DFT results

* nickel digermanide (NiGe2) in Cmce: DFT-r2SCAN volume 15 Å³ per atom
* ziesite (copper divanadate): DFT-r2SCAN volume 13 Å³ per atom; vs experimental value: volume 13.30 Å³/atom (diffraction)
* BaSe2S in P2_1: DFT-r2SCAN magnetic moment 0.0 μB per atom
* TiNb5C5 in Cm: DFT-r2SCAN magnetic moment 0.0 μB per atom
* Y3SiN2(21-30) in P6_3/mmc: r²SCAN+rVV10 surface energy 1.4 J/m²
* NiAs-type NiBi in P63/mmc, (21-30) surface, no spin: DFT-r2SCAN work function 4.2 eV
* K2AuP in Cmcm: an optimally tuned hybrid with spin-orbit coupling theoretical band gap 1.7 eV
* Sr2TaMoO6 in I4/m: r²SCAN+rVV10 density 7.05 g/cm³, energy above competing phases 9 meV/atom, cohesive energy 6.57 eV/atom
* Ti3SnO8(100) in P2/m: DFT-r2SCAN adsorption energy of whole H2 in r2SCAN -0.12 eV
* Sc6RuTe2 in P-62m: DFT-r2SCAN density 5.23 g/cm³, energy above competing phases -8 meV/atom, cohesive energy 4.68 eV/atom, states at Fermi level 0.96 per eV per atom
* wurtzite-derived Zn2PN3: r²SCAN+rVV10 bulk modulus 200 GPa
* Cs2Cd2S3 in C2/m: HSE06+D3 theoretical band gap 2.5 eV
* Ce2Ni4Ga3 in Cmce: DFT-r2SCAN volume 16 Å³ per atom
* TaWB in Fmmm: DFT-r2SCAN density 16.17 g/cm³, energy above competing phases 157 meV/atom, cohesive energy 7.82 eV/atom, states at Fermi level 0.24 per eV per atom
* kesterite Ag2ZnGeSe4, neutral Se vacancy, μ_Se at the Se-rich limit: DFT-r2SCAN formation energy 1.9 eV
* CuAu-ordered InGaSb2 in P-4m2: derived from HSE06, and from the study of doping limits (r²SCAN+rVV10, against HSE06's band edges) span between the two doping limits 1.68 eV